First-principles data

Formula, Symmetry, System, experiment, Method, Remark, Result
germylpotassium (KGeH3), Pmn2_1, -, -, PBEsol, -, lattice constant a 6.986 Å; lattice constant b 4.531 Å; lattice constant c 5.349 Å
RbAuF6, R-3, -, a = 7.638 Å (powder X-ray diffraction), HSE06, -, lattice constant a 7.798 Å; lattice constant c 7.741 Å
Au4Ag4Sn, I4/mmm, -, -, r2SCAN, -, lattice constant a 9.030 Å; lattice constant c 3.982 Å; density 13.69 g/cm³; mean distance to the nearest neighbour 2.876 Å; shortest distance between two atoms 2.863 Å
CrCo4Ga3, P4/mmm, -, -, r2SCAN, -, lattice constant a 2.842 Å; lattice constant c 11.47 Å
MnFe2Co4Pd2, P3m1, "Ga replacing Co (next to 9 Co and 3 Pd), 25% Ga", -, PBEsol, -, lattice constant a 2.660 Å; lattice constant c 18.00 Å; mean distance from the doped site to its 12 nearest neighbours 2.610 Å; change in volume per atom 5.354 %
CaTi2O4, Cmcm, "Na replacing Ti, 12.5% Na", -, r2SCAN, -, lattice constant a 3.058 Å; lattice constant b 9.790 Å; lattice constant c 10.10 Å; mean distance from the doped site to its 6 nearest neighbours 2.221 Å; change in volume per atom 1.163 %
Mn2Pt5Zn, -, "(100) slab, about 8 Å thick ({110} on the underlying cubic axes)", -, PBEsol, -, lattice constant a 3.910 Å; lattice constant b 10.82 Å; mean distance to the nearest neighbour 2.579 Å; height between the outermost atoms 7.447 Å
Au5Cu3, P4/mmm, "Ag replacing Cu (site 1 of 2), 8.33% Ag", -, r2SCAN, "doubtful: the k-mesh, or the interpolation on it, may be too coarse", lattice constant a 2.912 Å; lattice constant c 14.62 Å
Fr2Sb3, Fmmm, -, -, HSE06, -, lattice constant a 10.48 Å; lattice constant b 11.53 Å; lattice constant c 17.39 Å; density 5.132 g/cm³; mean distance to the nearest neighbour 3.304 Å; mean distance from Sb to its 2 nearest neighbours 2.765 Å
La5P4S, C2/m, "As replacing P (site 1 of 2), 1 in 12", -, r2SCAN, -, lattice constant a 7.396 Å; lattice constant b 21.38 Å; lattice constant c 4.275 Å; mean distance from the doped site to its 6 nearest neighbours 3.056 Å; change in volume per atom 0.465 %
dihafnium silicide (Hf2Si), I4/mcm, "Pd replacing Hf, 1 in 16", -, r2SCAN, -, lattice constant a 6.492 Å; lattice constant c 5.188 Å; mean distance from the doped site to its 15 nearest neighbours 3.146 Å; change in volume per atom -1.317 %
ordered W0.5Mo0.5Se1.5Te0.5, Pmm2, "As replacing Se (site 2 of 3), 1 in 12", -, r²SCAN+D3(BJ), -, lattice constant a 3.373 Å; lattice constant b 13.13 Å; lattice constant c 5.835 Å; mean distance from the doped site to its 3 nearest neighbours 2.524 Å; change in volume per atom -1.123 %
YZn3N3, P6_3/mmc, "As replacing N (6-fold site), 1 in 18", -, HSE06, -, lattice constant a 3.438 Å; lattice constant c 17.45 Å; mean distance from the doped site to its 6 nearest neighbours 2.563 Å; change in volume per atom 3.244 %
CaLa2RhO6, R-3, -, -, r2SCAN, -, lattice constant a 5.895 Å; lattice constant c 13.58 Å; density 6.302 g/cm³; mean distance to the nearest neighbour 2.099 Å; mean distance from O to its nearest neighbour 1.996 Å
BiGaO3, Pcca, "Zn substituting for Bi, 1 in 8", -, r2SCAN, -, lattice constant a 5.395 Å; lattice constant b 5.114 Å; lattice constant c 9.916 Å; mean distance from the doped site to its 4 nearest neighbours 2.048 Å; change in volume per atom -1.743 %
Ca2Mg2Cu, R-3m, -, -, r2SCAN, -, lattice constant a 5.262 Å; lattice constant c 16.13 Å; density 2.476 g/cm³; mean distance to the nearest neighbour 2.840 Å; shortest distance between two atoms 2.629 Å
bct Sn, I4/mmm, -, "a = 3.182, c = 5.831 Å (diffraction); Sn (β (white, body-centred tetragonal), I41/amd): density = 7.29 g/cm³", r2SCAN, -, lattice constant a 4.053 Å; lattice constant c 3.314 Å; density 7.240 g/cm³; mean distance to the nearest neighbour 3.311 Å; shortest distance between two atoms 3.311 Å
BeZnSi2As4, I-4, "Ga replacing Zn, 1 in 4", -, r2SCAN, -, lattice constant a 5.473 Å; lattice constant c 10.79 Å; mean distance from the doped site to its 4 nearest neighbours 2.449 Å; change in volume per atom 0.017 %
CdInAsS, R3m, -, -, r2SCAN, -, lattice constant a 4.250 Å; lattice constant c 20.73 Å
TiMo3Se2Te6, P3m1, -, -, r²SCAN+rVV10, -, lattice constant a 3.532 Å; lattice constant c 27.68 Å
In3Te4, P-43m, -, -, r2SCAN, -, lattice constant a 6.450 Å
BaRh6Si4, P-6m2, -, -, r2SCAN, -, lattice constant a 7.104 Å; lattice constant c 3.800 Å
Ni4Cu5, I4/mmm, -, -, r2SCAN, -, lattice constant a 7.465 Å; lattice constant c 3.546 Å; density 9.286 g/cm³; mean distance to the nearest neighbour 2.446 Å; shortest distance between two atoms 2.395 Å
CsTiTe2, C2/c, -, -, HSE06, -, lattice constant a 8.423 Å; lattice constant b 13.84 Å; lattice constant c 6.425 Å; density 4.179 g/cm³; mean distance to the nearest neighbour 3.001 Å; β of the conventional cell 112.3 °
ordered Cs0.75Rb0.25Br, Cmmm, "Te replacing Br (next to 5 Cs and 1 Rb), 1 in 16", -, HSE06, -, lattice constant a 10.40 Å; lattice constant b 14.60 Å; lattice constant c 5.125 Å; mean distance from the doped site to its 6 nearest neighbours 3.784 Å; change in volume per atom 1.564 %
Ag11SnP4Se16, Cm, -, -, PBEsol, -, lattice constant a 13.44 Å; lattice constant b 16.59 Å; lattice constant c 9.437 Å
Ca2Ag3AlSn4, C222, "Pb replacing Sn (site 3 of 3), 1 in 12", -, r2SCAN, -, lattice constant a 6.256 Å; lattice constant b 6.290 Å; lattice constant c 12.36 Å; mean distance from the doped site to its 5 nearest neighbours 2.838 Å; change in volume per atom 0.576 %
Y2PtNiC, P4/mmm, -, -, PBEsol, -, lattice constant a 4.904 Å; lattice constant c 3.581 Å
NbB3, C2/c, "W substituting for Nb, 25% W", -, r2SCAN, -, lattice constant a 5.338 Å; lattice constant b 3.067 Å; lattice constant c 16.71 Å; mean distance from the doped site to its 12 nearest neighbours 2.401 Å; change in volume per atom -1.269 %
Ta3Ru, P4/mmm, -, -, r2SCAN, -, lattice constant a 3.204 Å; lattice constant c 6.568 Å; density 15.86 g/cm³; mean distance to the nearest neighbour 2.784 Å; mean distance from Ru to its 8 nearest neighbours 2.770 Å
Ca2Ta2O7, Fd-3m, -, a = 10.42 Å (pyrochlore), r2SCAN, -, lattice constant a 10.45 Å
luzonite Cu3AsS4, -, "I replacing S, 1 in 16", -, r2SCAN, -, lattice constant a 5.287 Å; lattice constant c 10.73 Å; mean distance from the doped site to its 4 nearest neighbours 2.715 Å; change in volume per atom 3.427 %